With LDA, we obtain for trigonal elemental selenium (space group P3221) (ε_biax = +1% in the (0001) plane, all other strains zero) a calculated minimum direct band gap of 0.476 eV. Measurements on unstrained Se (P3221) find a smallest direct gap of 1.95 eV (at an unstated temperature).